DFT results

compound & space group & system & method & result & experimental value \\
\hline
ZnCdO$_2$ & P4/mmm, No. 123 & - & GGA-PBEsol & shear modulus (Hill average) 54.48 GPa; Young's modulus (Hill average) 146.8 GPa; highest zone-centre vibration of the computed cell 477.7 cm⁻¹; Poisson's ratio (Hill average) 0.348; longitudinal speed of sound in a polycrystal 5.576 km/s; transverse speed of sound in a polycrystal 2.694 km/s & - \\
Ti$_2$NbCN$_2$ & I4mm, No. 107 & - & PET-OMat-S (machine-learned potential) & shear modulus (Hill average) 161.1 GPa; Young's modulus (Hill average) 400.6 GPa; elastic constant C11 498.8 GPa; elastic constant C12 191.9 GPa; elastic constant C13 133.6 GPa; elastic constant C33 442.2 GPa & - \\
MgNi2Sn & Fm-3m & - & PET-OMAD-S (machine-learned potential) & shear modulus (Hill average) 49.13 GPa; Young's modulus (Hill average) 129.8 GPa; elastic constant C11 150.0 GPa; elastic constant C12 105.7 GPa; elastic constant C44 83.06 GPa; Poisson's ratio (Hill average) 0.320 & - \\
AuPd$_2$In & P$\bar{3}$m1, No. 164 & at the lattice parameters of AuAg$_2$In & PET-MAD-S 1.6 (machine-learned potential) & shear modulus (Hill average) 24.17 GPa; Young's modulus (Hill average) 66.49 GPa; elastic constant C11 119.1 GPa; elastic constant C12 76.13 GPa; elastic constant C13 67.66 GPa; elastic constant C33 142.7 GPa & - \\
zincblende aluminum monophosphide & - & uniaxially strained by +1% along [111] & GGA-PBEsol & shear modulus (Hill average) 46.05 GPa; Young's modulus (Hill average) 117.0 GPa; energy relative to the unstrained cell 0.928 meV/atom; uniaxial stress, positive in tension 1.464 GPa; Poisson's ratio (Hill average) 0.270 & - \\
AuAg$_2$In & P$\bar{6}$m2, No. 187 & - & GGA-PBEsol & shear modulus (Hill average) 26.40 GPa; Young's modulus (Hill average) 73.04 GPa; elastic constant C11 127.5 GPa; elastic constant C12 88.81 GPa; elastic constant C13 86.73 GPa; elastic constant C33 163.2 GPa & - \\
ScInN$_2$ & P3m1, No. 156 & under biaxial strain of +1.2% in the (0001) plane & GGA-PBEsol & shear modulus (Hill average) 45.27 GPa; Young's modulus (Hill average) 121.5 GPa; elastic constant C11 219.6 GPa; elastic constant C12 120.1 GPa; elastic constant C13 104.9 GPa & - \\
BeZnSeTe & P3m1, No. 156 & - & PET-MAD-S 1.6 (machine-learned potential) & shear modulus (Hill average) 34.42 GPa; Young's modulus (Hill average) 86.06 GPa; elastic constant C11 104.5 GPa; elastic constant C12 37.32 GPa; elastic constant C13 25.37 GPa; elastic constant C33 132.1 GPa & - \\
elemental ruthenium & Fm$\bar{3}$m, No. 225 & - & PET-OMAD-S (machine-learned potential) & shear modulus (Hill average) 204.7 GPa; Young's modulus (Hill average) 508.0 GPa; elastic constant C11 545.4 GPa; elastic constant C12 217.6 GPa; elastic constant C44 237.5 GPa; highest zone-centre vibration of the computed cell 156.2 cm⁻¹ & Ru (P63/mmc): Young's modulus 414 GPa (static); Ru (hcp, P63/mmc): shear modulus 170 GPa (298 K, annealed) \\
Zn2STe & R3m & - & GGA-PBEsol & shear modulus (Hill average) 27.46 GPa; Young's modulus (Hill average) 71.60 GPa; elastic constant C11 102.6 GPa; elastic constant C12 39.90 GPa; elastic constant C13 36.70 GPa & - \\
TlGaPAs & R3m, No. 160 & - & DFT-LDA & shear modulus (Hill average) 34.28 GPa; Young's modulus (Hill average) 87.91 GPa; elastic constant C11 119.0 GPa; elastic constant C12 44.67 GPa; elastic constant C13 37.04 GPa; elastic constant C33 130.2 GPa & - \\
bcc elemental sodium & - & body-centred cubic before optimization & PET-OMAD-S (machine-learned potential) & shear modulus (Hill average) 2.15 GPa; Young's modulus (Hill average) 5.93 GPa; elastic constant C11 8.31 GPa; elastic constant C12 7.85 GPa; elastic constant C44 6.13 GPa; Poisson's ratio (Hill average) 0.377 & shear modulus 1.7 GPa (295 K, acoustic), Young's modulus 3.9 GPa (polycrystal, 295 K, nanoindentation), C11 7.4 GPa (bcc, single crystal, 300 K, adiabatic), C12 6.2 GPa (bcc, 298 K), C44 4.26 GPa (bcc, single crystal), Poisson's ratio 0.315 (bcc, 90 K) \\
zincblende mercury(II) telluride & - & at 8 GPa & GGA-PBEsol & shear modulus (Hill average) 8.65 GPa; Young's modulus (Hill average) 25.06 GPa; elastic constant C11 86.55 GPa; elastic constant C12 78.39 GPa; elastic constant C44 14.23 GPa; Poisson's ratio (Hill average) 0.449 & HgTe (F-43m) at ambient pressure: shear modulus 14.7 GPa, Young's modulus 39.4 GPa (290 K, Hill average from single-crystal stiffnesses), C44 20.4 GPa (single crystal, 290 K), Poisson's ratio 0.344 (isotropic average of measured elastic constants); HgTe (cubic, F-43m) at ambient pressure: C12 36.6 GPa; HgTe (zincblende, F-43m) at ambient pressure: C11 54.8 GPa (290 K) \\
calcium carbodiimide & R$\bar{3}$m, No. 166 & - & PET-OMAD-S (machine-learned potential) & shear modulus (Hill average) 15.54 GPa; Young's modulus (Hill average) 43.46 GPa; elastic constant C11 97.98 GPa; elastic constant C12 37.23 GPa; elastic constant C13 52.28 GPa; elastic constant C33 203.5 GPa & - \\
Ca$_2$PBr & R$\bar{3}$m, No. 166 & - & PET-OMat-S (machine-learned potential) & shear modulus (Hill average) 20.68 GPa; Young's modulus (Hill average) 51.46 GPa; elastic constant C11 71.93 GPa; elastic constant C12 20.95 GPa; elastic constant C13 16.63 GPa; elastic constant C33 53.53 GPa & - \\
lead carbodiimide & R$\bar{3}$m, No. 166 & - & GGA-PBEsol & shear modulus (Hill average) 18.66 GPa; Young's modulus (Hill average) 51.03 GPa; elastic constant C11 78.55 GPa; elastic constant C12 41.61 GPa; elastic constant C13 56.47 GPa & - \\
perovskite-type YRh3B & Pm-3m & - & PET-OMAD-S (machine-learned potential) & shear modulus (Hill average) 84.54 GPa; Young's modulus (Hill average) 220.5 GPa; elastic constant C11 337.6 GPa; elastic constant C12 112.2 GPa; elastic constant C44 69.63 GPa; Poisson's ratio (Hill average) 0.304 & - \\
Ta2MoCN2 & Amm2 & - & PET-OMat-S (machine-learned potential) & shear modulus (Hill average) 163.0 GPa; Young's modulus (Hill average) 414.9 GPa; Poisson's ratio (Hill average) 0.273; longitudinal speed of sound in a polycrystal 6.585 km/s; transverse speed of sound in a polycrystal 3.681 km/s; elastic Debye temperature 541.2 K & - \\
Pb$_2$CdSTe$_2$ & P$\bar{3}$m1, No. 164 & - & GGA-PBEsol & shear modulus (Hill average) 21.27 GPa; Young's modulus (Hill average) 56.35 GPa; elastic constant C11 83.11 GPa; elastic constant C12 38.82 GPa; elastic constant C13 41.84 GPa & - \\
Nb$_3$CN$_2$ & I4/mmm, No. 139 & - & PET-OMat-S (machine-learned potential) & shear modulus (Hill average) 140.1 GPa; Young's modulus (Hill average) 359.2 GPa; elastic constant C11 476.2 GPa; elastic constant C12 283.8 GPa; elastic constant C13 109.9 GPa; elastic constant C33 520.5 GPa & - \\
Ca$_3$Ga$_3$Sn$_2$GeH$_3$ & R3, No. 146 & - & PET-OMAD-S (machine-learned potential) & shear modulus (Hill average) 27.02 GPa; Young's modulus (Hill average) 68.27 GPa; highest zone-centre vibration of the computed cell 1235 cm⁻¹; energy of mixing from CaGaGeH and CaGaSnH in the P3m1 structure 5.432 meV/atom; Poisson's ratio (Hill average) 0.264; longitudinal speed of sound in a polycrystal 4.199 km/s & - \\
TiRu$_3$Al$_2$ & P$\bar{3}$m1, No. 164 & - & MACE-MPA-0 (machine-learned potential) & shear modulus (Hill average) 116.9 GPa; Young's modulus (Hill average) 295.0 GPa; elastic constant C11 349.7 GPa; elastic constant C12 119.1 GPa; elastic constant C13 139.6 GPa; elastic constant C33 357.9 GPa & - \\
wurtzite ZnO & P63mc & - & GGA-PBEsol & shear modulus (Hill average) 39.44 GPa; Young's modulus (Hill average) 108.6 GPa; elastic constant C11 203.1 GPa; elastic constant C12 126.8 GPa; elastic constant C13 112.0 GPa & shear modulus 45 GPa (wurtzite), Young's modulus 124 GPa (298 K), C11 207 GPa (hexagonal, single crystal, 293 K, ultrasonic), C12 121 GPa (wurtzite), C13 105 GPa (wurtzite) \\
akimotoite (magnesium metasilicate) & R$\bar{3}$, No. 148 & at 6 GPa & GGA-PBEsol & shear modulus (Hill average) 135.8 GPa; Young's modulus (Hill average) 340.1 GPa; elastic constant C11 473.2 GPa; elastic constant C12 166.9 GPa; elastic constant C13 104.2 GPa & MgSiO3 (akimotoite, R-3) at ambient pressure: shear modulus 132 GPa; MgSiO3 (ilmenite structure, R-3) at ambient pressure: C13 70 GPa (298 K); MgSiO3 (ilmenite, R-3) at ambient pressure: C11 472 GPa (single crystal), C12 168 GPa (single crystal); MgSiO3 (phase not stated) at ambient pressure: Young's modulus 90 GPa (ceramic) \\
CaAl2Se4 & I-4 & - & PET-OMAD-S+D3(BJ) (machine-learned potential) & shear modulus (Hill average) 18.57 GPa; Young's modulus (Hill average) 47.55 GPa; elastic constant C11 86.58 GPa; elastic constant C12 20.77 GPa; elastic constant C13 22.97 GPa; elastic constant C33 39.23 GPa & - \\
Y$_4$As$_3$P & Pm$\bar{3}$m, No. 221 & - & PET-OMAD-S (machine-learned potential) & shear modulus (Hill average) 49.42 GPa; Young's modulus (Hill average) 124.1 GPa; highest zone-centre vibration of the computed cell 233.0 cm⁻¹; energy of mixing from YAs and YP in the Fm-3m structure 5.429 meV/atom; Poisson's ratio (Hill average) 0.255; longitudinal speed of sound in a polycrystal 5.263 km/s & - \\
TiPdGe & F$\bar{4}$3m, No. 216 & - & PET-OMat-S+D3(BJ) (machine-learned potential) & shear modulus (Hill average) 55.27 GPa; Young's modulus (Hill average) 148.0 GPa; elastic constant C11 200.0 GPa; elastic constant C12 130.1 GPa; elastic constant C44 75.17 GPa; Poisson's ratio (Hill average) 0.339 & - \\
InGaN$_2$ & R$\bar{3}$m, No. 166 & under biaxial strain of -2% in the (0001) plane & GGA-PBEsol & shear modulus (Hill average) 122.3 GPa; Young's modulus (Hill average) 311.5 GPa; elastic constant C11 406.6 GPa; elastic constant C12 172.2 GPa; elastic constant C13 112.6 GPa & - \\
KF & Fm-3m & at 15 GPa & GGA-PBE & shear modulus (Hill average) 23.20 GPa; Young's modulus (Hill average) 64.30 GPa; elastic constant C11 208.3 GPa; elastic constant C12 36.27 GPa; elastic constant C44 5.46 GPa & KF (Fm-3m) at ambient pressure: shear modulus 16 GPa, C11 65.6 GPa (single crystal, 300 K), C12 14.6 GPa (single crystal, 300 K), C44 12.52 GPa (single crystal, 300 K); KF (NaCl structure, Fm-3m) at ambient pressure: Young's modulus 42.58 GPa (polycrystal, 298 K, Voigt-Reuss-Hill average of single-crystal constants, from single-crystal elastic constants) \\
TaWMoRu & F$\bar{4}$3m, No. 216 & - & MACE-MPA-0 (machine-learned potential) & shear modulus (Hill average) 94.54 GPa; Young's modulus (Hill average) 256.1 GPa; elastic constant C11 416.8 GPa; elastic constant C12 232.2 GPa; elastic constant C44 96.04 GPa; Poisson's ratio (Hill average) 0.355 & - \\
Cd$_3$HgS$_4$ & P$\bar{4}$3m, No. 215 & - & GGA-PBEsol & shear modulus (Hill average) 16.95 GPa; Young's modulus (Hill average) 46.56 GPa; highest zone-centre vibration of the computed cell 284.2 cm⁻¹; energy of mixing from HgS and CdS in the F-43m structure 2.326 meV/atom; Poisson's ratio (Hill average) 0.374; longitudinal speed of sound in a polycrystal 3.897 km/s & - \\
Mg2Si & Fm-3m & +2% uniaxial strain along [111] & GGA-PBEsol & shear modulus (Hill average) 45.32 GPa; Young's modulus (Hill average) 105.9 GPa; energy relative to the unstrained cell 2.751 meV/atom; uniaxial stress, positive in tension 2.057 GPa; Poisson's ratio (Hill average) 0.168; longitudinal speed of sound in a polycrystal 7.561 km/s & unstrained Mg2Si (Fm-3m): shear modulus 47.6 GPa (Voigt average from measured stiffnesses), Young's modulus 117 GPa, Poisson's ratio 0.18 \\